compound, space group, system, experiment, functional, result
rhombohedral GaCu2Sr, R-3m, -, volume = 20.96 Å³/atom (diffraction), PBEsol, mean atomic volume 20 Å³/atom
Ag2SiO3, Cmc21, -, Ag2SiO3 (P212121): volume = 13.35 Å³/atom (diffraction), r2SCAN, mean atomic volume 13 Å³/atom
monoclinic TaErO4, P2/c, -, -, r2SCAN, formation energy -3.6 eV atom⁻¹
ScHf7Os8, Pm-3m, -, -, r2SCAN, mass density 17.20 g/cm3; formation energy ΔEcp relative to the most competing phases -4 meV per atom; cohesion energy 7.85 eV atom⁻¹; D(EF) 0.15 per eV per atom
rhombohedral Sn4NaK3O6, R3, "wavelength: 580, thickness: 600, diameter: 10, bias: 0.5, gap: HSE06, bands: semilocal", -, "HSE06, with r²SCAN's spin-orbit correction", computed photodiode band gap 1.50 eV
hexagonal VLiS2, P63/mmc, -, -, r2SCAN, site magnetic moment (max.) 1.31 μ_B; magnetic polarization J 0.00 T; energy by which FM order is favored over the best competing order -105 meV per magnetic atom
cubic CuTlTeS3, P213, -, -, r²SCAN+rVV10, computed Eg (direct) 1.92 eV
triclinic NbTaZnO6, P1, -, -, HSE06, total (electronic + ionic) dielectric constant 17
trigonal Nb2TiO6, P321, -, -, r2SCAN, site magnetic moment (max.) 0.57 μ_B; magnetic polarization J 0.23 T; magnitude of the spin polarization at the Fermi level 98 %
SnWMo2O8, C2/m, -, -, HSE06, computed Eg (direct) 2.13 eV
tetragonal Y2Gd2O4TeCl2, I4/mmm, -, -, "r²SCAN with the gap of HSE06, with independent particles", film extinction coefficient at 193 nm 1.04; optical constant n of the film at a wavelength of 193 nm 2.52
PbGa2O4, Pnma, (010) surface, -, PBEsol, VBM depth below vacuum 4.8 eV